formula, symmetry, case, measured, method, remark, ω_max(Γ) [cm-1]
AuLa, Cmcm, at 0.5 gigapascals, -, DFT-PBEsol, without LO-TO splitting, 124
Al3GaN4, Pm-3m, at 9 gigapascals, -, DFT-PBEsol, without LO-TO splitting, 708
Pt2Mo-type VNi2, Immm, "+2% uniaxial strain along [100], other dimensions held", -, DFT (r2SCAN), without LO-TO splitting, 269
Sr3HfTi2O9, P-3m1, -1.5% biaxial strain in the (0001) plane, -, DFT-PBEsol, without LO-TO splitting, 881
rock-salt silicon carbide, Fm-3m, +1.2% [111] uniaxial strain, "unstrained SiC (3-layer polytype, F-43m): highest zone-centre phonon = 795 cm⁻¹ (Raman)", DFT-PBEsol, without LO-TO splitting, 428
LaMgOsY, F-43m, -, -, DFT-PBE, doubtful; without LO-TO splitting, 195
Cd2NbC2, Imm2, -, -, DFT-PBEsol, without LO-TO splitting, 677
indium vanadate, I4_1/amd, -, InVO4 (Cmcm): highest zone-centre phonon = 918 cm⁻¹ (Raman), PET-OMAD-S (machine-learned potential), without LO-TO splitting, 901
AgF6GaK2, Fm-3m, with the lattice vectors of K2AgInF6, -, DFT-PBEsol, without LO-TO splitting, 480
O6PbSnTi2, P4/mmm, -, -, MACE-MPA-0 (machine-learned potential), without LO-TO splitting, 645
KLaO6Ti2, P4/mmm, biaxially strained by +1.2% in the (001) plane, -, DFT-PBEsol, without LO-TO splitting, 752
Co2MoTi3, Fmm2, -, -, EAM (force field), doubtful: it relaxed to a cell whose proportions differ from the given one's by over 8%; without LO-TO splitting, 344
Al2Ga, P-3m1, -1.5% [0001] uniaxial strain, -, PET-OMAD-S (machine-learned potential), without LO-TO splitting, 288
tetragonal hafnium dihydride, -, -, -, rev-vdW-DF2, without LO-TO splitting, 1401
GePd2Pt2Si3, Pm, -, -, SevenNet-0 (machine-learned potential), without LO-TO splitting, 320
MnRu, Pm-3m, -, -, DFT-PBEsol, without LO-TO splitting, 232
SiGe, Pmma, -, "Si0.5Ge0.5 (diamond-type random alloy, Fd-3m): highest zone-centre phonon = 490 cm⁻¹ (film, 300 K, Raman scattering)", MACE-MPA-0 (machine-learned potential), without LO-TO splitting, 413
SrAg2Zn2, I4/mmm, -, -, DFT (LDA), without LO-TO splitting, 195
B2 nickel monoaluminide, -, biaxially strained by -0.8% in the (110) plane, -, PET-MAD-S 1.6 (machine-learned potential), without LO-TO splitting, 319
carbon, -, "freestanding sheet, biaxial in-plane strain ε = +3.2%", -, SCAN, without LO-TO splitting, 1405
As2Ga2In3P3, R3m, at 3 gigapascals, -, SevenNet-0 (machine-learned potential), without LO-TO splitting, 339
cubic PbTiO3, Pm-3m, started as Pmmm, "PbTiO3 (tetragonal, P4mm): highest zone-centre phonon = 794 cm⁻¹ (single crystal, A1(LO3) mode, Raman)", DFT (LDA), without LO-TO splitting, 509
B2NP, R3m, biaxially strained by -0.8% in the (11-20) plane, -, PET-MAD-S 1.6 (machine-learned potential), without LO-TO splitting, 1029
NbTa, Cmmm, -, -, MACE-MPA-0 (machine-learned potential), without LO-TO splitting, 148
cubic BaTiO3, Pm-3m, -, "BaTiO3 (P4mm): highest zone-centre phonon = 515 cm⁻¹ (single crystal, Raman)", DFT-PBE, without LO-TO splitting, 452
MoTi, Pm-3m, -, -, DFT (r2SCAN), without LO-TO splitting, 245
AlCdInO4, R3m, -, -, DFT-PBEsol, without LO-TO splitting, 672
Sr2CdOsO6, Fm-3m, -, -, MACE-MPA-0 (machine-learned potential), without LO-TO splitting, 799
zircon-type lutetium orthovanadate, -, +3% [001] uniaxial strain, unstrained LuVO4 (I41/amd): highest zone-centre phonon = 901 cm⁻¹ (Raman), PET-OMat-S (machine-learned potential), without LO-TO splitting, 871
rutile titanium dioxide, P4_2/mnm, "+1% (001) biaxial strain, out-of-plane dimension fixed", "unstrained TiO2 (rutile, P42/mnm): highest zone-centre phonon = 826 cm⁻¹ (single crystal, B2g mode)", AM05, without LO-TO splitting, 764
Al5As4P, Cm, -, -, PET-OMat-S+D3(BJ) (machine-learned potential), without LO-TO splitting, 423
Mo2Si6W, C222, -4.5% [010] uniaxial strain, -, DFT-PBE, without LO-TO splitting, 453